First-principles data

[WC] PtCu₃ [P6̄m2, #187]: computed VBM–CBM gap = 0.00 eV; vs experiment: PtCu3 (disordered fcc (A1), Fm-3m): band gap = 0 eV (metallic, no gap)
[LAK] orthorhombic LaYO3 [Pnma], started as Pnma (remark: doubtful: it includes the strain energy of another functional's geometry): formation energy per atom = -3.86 eV/atom
[PBEsol] Ni₂In₃ [C2/m, #12], P = 0.5 GPa: average volume per atom = 17.5 Å3/atom; vs experiment: Ni2In3 (P-3m1) at ambient pressure: volume = 17.65 Å³/atom (diffraction)
[PBE] HfZr₂NbO₈ [I4̄, #82], -3% strain applied along the [001] axis: average volume per atom = 11.1 Å3/atom
[SevenNet-l3i5 (machine-learned potential)] Pr2TiCoO6 [Fm-3m]: minimum optical phonon frequency ω_min at the Γ point (imaginary modes negative) = -262.1 cm⁻¹
[PBEsol] MnFePd₃Ni₃ [P4̄m2, #115]: electronic density of states near the Fermi level (within about 0.2 eV) = 0.722 states/eV per atom, spin polarisation of the electronic states near the Fermi level = -41.33 %, maximum local spin moment = 3.489 μB
[PBE] tetragonal LaC₂ [I4/mmm, #139]: elastic stiffness constant C13 = 25.04 GPa, elastic stiffness constant C33 = 342.2 GPa, elastic stiffness constant C44 = 11.84 GPa
[r²SCAN] K₂AgFeF₆ [I4/mmm, #139]: net magnetization = 0.00 μB per atom